Computed values

| compound | symmetry | system | experiment | theory | result |
|---|---|---|---|---|---|
| rocksalt yttrium bismuthide | - | (001) surface plane, 6.3 Å film | - | GGA-PBEsol | work function 4.06 eV |
| Ga3InN4 | P6_3mc | neutral gallium-on-indium antisite, 48-atom cell | In0.25Ga0.75N (alloy, wurtzite, P63mc): band gap = 2.71 eV (film, spectroscopic ellipsometry) | r²SCAN+rVV10 | theoretical widest gap near the Fermi level 1.541 eV; theoretical gap between filled and empty levels 1.541 eV |
| FeCoNi2B2 | Fmm2 | - | - | GGA-PBEsol | formation energy -0.31 eV/atom |
| Na3Ba5Cs4 | Amm2 | - | - | GGA-PBEsol | theoretical band gap 0.00 eV |